Computed values

Q: What does r²SCAN+D3(BJ)-ATM give for AlY3C [Pm-3m]?
A: The atomic volume is 23 A^3/atom.

Experimentally, ScAl2 (Fd-3m) has a formation enthalpy of -141.6 kJ/mol (reaction calorimetry).
Task: estimate the DFT-PBEsol result for C15 ScAl2 [Fd-3m].
Answer: ΔH_f -0.5 eV per atom

Task: estimate the CAM-B3LYP result for Cu2InAlS2Te2 [P1].
Answer: theoretical band gap 4.2 eV

Task: estimate the DFT-HSE06 result for Ni3Pd3Cd2 [P-6m2] (superlattice, 1/1 stacking).
Answer: theoretical band gap 0.0 eV

Q: What does DFT-PBEsol give for B2 rhodium aluminide?
A: The atomic volume is 13 A^3/atom.

Task: estimate the rSCAN result for AgHgAlGaO4 [P3m1] (superlattice, 1/1 stacking) (remark: doubtful: it includes the strain energy of another functional's geometry).
Answer: ΔH_f -1.8 eV per atom

Task: estimate the SevenNet-0 (machine-learned potential) result for Hf2O [P-3m1].
Answer: atomic volume 15 A^3/atom

Q: What does N12 give for Ti2SeS [P-6m2] (3 + 3 superlattice)?
A: The DOS within ~0.4 eV of E_F is 0.567 states/eV per atom.

Task: estimate the PBEsol+D3 result for Ba2CaMgCd2Sb2As2 [Cm] (remark: doubtful: it includes the strain energy of another functional's geometry).
Answer: ΔH_f -0.8 eV per atom

When GeS2 (I-42d) is measured, the volume is 22.88 Å³/atom (diffraction).
Task: estimate the r²SCAN+D3(BJ) result for germanium disulfide (GeS2) [P42/nmc].
Answer: atomic volume 22 A^3/atom

Q: What does SCAN+rVV10 give for RuIrNi4Al2C [P4mm] (1 + 1 superlattice)?
A: The theoretical band gap is 0.0 eV.

Q: What does MACE-MPA-0 (machine-learned potential) give for Pt2Rh2CuAl3 [Pmmm] (1 + 1 superlattice)?
A: The modulus of rigidity (Hill average) is 64.75 GPa, the isotropic Young's modulus in the Voigt–Reuss–Hill (VRH) scheme is 174.6 GPa, the highest zone-center phonon frequency of the computed cell is 296.6 cm^-1, the VRH Poisson's ratio is 0.348, the isotropic aggregate V_P is 5.014 km/s and the transverse acoustic velocity v_T in polycrystalline form is 2.421 km/s.

Task: estimate the PET-MAD-S 1.6 (machine-learned potential) result for Mo2RuPtSi2 [Pmc21] (1 + 1 superlattice).
Answer: ΔH_f -0.5 eV per atom

Task: estimate the DFT-r2SCAN result for Ta2Pd5Ir5 [P2/m] (superlattice, 1/1 stacking).
Answer: DOS within ~0.4 eV of E_F 0.775 states/eV per atom

Task: estimate the DFT-r2SCAN result for V2IrRh [Cmmm] (2 + 2 superlattice).
Answer: ΔH_f -0.5 eV per atom

Task: estimate the DFT-r2SCAN result for FeCoPd3 [R3m].
Answer: DOS within ~0.4 eV of E_F 0.825 states/eV per atom, spin polarization near the Fermi level -65.66 % and largest atomic spin magnetic moment 3.156 Bohr magnetons

Task: estimate the DFT-HSE06 result for ZnGa2Se2S2 [P-42m] (superlattice, 2/2 stacking).
Answer: theoretical band gap 2.4 eV

Q: What does DFT-HSE06 give for SnGeSi6 [I-4] (superlattice, 3/3 stacking)?
A: The ρ is 3.410 g/cm³, the mean distance to the closest neighbouring atom is 2.390 Å, the unit-cell parameter a is 5.600 Å, the c is 33.52 Å, the mean bond length at the Ge site for 4-fold coordination is 2.430 Å and the mean bond length at the Sn site for 4-fold coordination is 2.556 Å.

In experiments on YTaO4 (P2/c), the Young's modulus is 182 GPa (film, nanoindentation).
Q: What does SevenNet-l3i5 (machine-learned potential) give for YTaO4 [Cmc21]?
A: The modulus of rigidity (Hill average) is 63.50 GPa, the isotropic Young's modulus in the Voigt–Reuss–Hill (VRH) scheme is 158.6 GPa, the highest zone-center phonon frequency of the computed cell is 884.1 cm^-1, the VRH Poisson's ratio is 0.249, the isotropic aggregate V_P is 5.296 km/s and the transverse acoustic velocity v_T in polycrystalline form is 3.062 km/s.

Task: estimate the MACE-MPA-0+D3(BJ) (machine-learned potential) result for SrCaO2 [R-3m] (superlattice, 2/2 stacking).
Answer: ΔH_f -3.1 eV per atom

Task: estimate the DFT-r2SCAN result for CoSnPb [P4/nbm] (2 + 2 superlattice).
Answer: DOS within ~0.4 eV of E_F 0.695 states/eV per atom

Q: What does revTPSS give for CaMgGeSiN4 [P1] (2 + 2 superlattice)?
A: The reciprocal of the direction-averaged inverse hole effective mass is 1.479 m_e.

Q: What does PET-OMat-S (machine-learned potential) give for LaWN2 [P4/mmm]?
A: The ΔH_f is -1.1 eV per atom.

Task: estimate the DFT (LDA) result for ZrTiGe2 [Pmma].
Answer: DOS within ~0.4 eV of E_F 0.544 states/eV per atom